{"compound": "tetragonal PtLa2N2", "space_group": "I4/mmm", "system": "phosphorus on the nitrogen site, sublattice concentration 1/10", "method": "PBEsol", "calculated occupied-unoccupied gap [eV]": 0.000}
{"compound": "orthorhombic Ga2Mg5Ba", "space_group": "Immm", "system": "(010) facet, 12.2 Å thick", "method": "PBEsol", "vacuum work function [eV]": 3.3}
{"compound": "rhombohedral HfBa4O6", "space_group": "R-3c", "system": "lanthanum on the barium site (6-fold site), sublattice concentration 1/16", "method": "PBEsol", "remark": "doubtful", "net spin magnetization integrated over the cell [μ_B]": 1}
{"compound": "monoclinic Sn4Rh3", "space_group": "C2/m", "system": "(100) facet, 6.3 Å thick", "method": "r2SCAN", "γ_surf [J/m2]": 1.5}
{"compound": "CuNiCo6Al4", "space_group": "I4/mmm", "method": "optB86b-vdW", "remark": "doubtful: it includes the strain energy of another functional's geometry", "E_f [eV/atom]": -0.3}
{"compound": "Zr2TiCu", "space_group": "P4/mmm", "system": "(110) surface, 4.3 Å film", "method": "r²SCAN+D3(BJ)-ATM", "vacuum work function [eV]": 3.9}
{"compound": "trigonal PbGeTeO6", "space_group": "P312", "system": "(11-20) facet, 10.2 Å thick", "method": "N12", "calculated band-gap energy [eV]": 2.6}
{"compound": "rhombohedral AlCu4CoRu2", "space_group": "R3m", "system": "lead on the aluminum site, sublattice concentration 1/4", "method": "r2SCAN", "density of states within about 0.4 eV of the Fermi energy [states/eV per atom]": 0.543, "spin polarisation of the electronic states near the Fermi level [%]": -8.05, "net spin magnetization integrated over the cell [μ_B]": 13.97, "maximum atom-resolved spin moment [μ_B]": 2.143}
{"compound": "gamma′-GaSe", "system": "free-standing 2D crystal, 1-layer-thick film", "method": "r²SCAN+rVV10", "ionization potential (IP) [eV]": 6.0, "expt.": "GaSe (P-6m2): ionisation energy = 5.4 eV (ultraviolet photoemission in ultrahigh vacuum)"}
{"compound": "monoclinic HgCdSSe", "space_group": "Cm", "system": "arsenic on the sulfur site (site 1 of 4), sublattice concentration 1/8", "method": "HSE06", "calculated widest DOS gap near the Fermi level EF [eV]": 0.507, "calculated occupied-unoccupied gap [eV]": 0.000}
{"compound": "tetragonal CuO", "space_group": "I4/m", "system": "aluminum on the copper site, sublattice concentration 1/16", "method": "r2SCAN", "a-axis lattice constant [Å]": 6.833, "lattice constant c [Å]": 3.895, "mean distance between the dopant and its 4 nearest neighbours [Å]": 1.855, "volume change per atom [%]": 0.652}
{"compound": "tetragonal Pd2YMg", "space_group": "P4/mmm", "system": "(110) facet, 4.8 Å thick", "method": "HSE06", "remark": "doubtful: it includes the strain energy of another functional's geometry", "γ_surf [J/m2]": 1.0}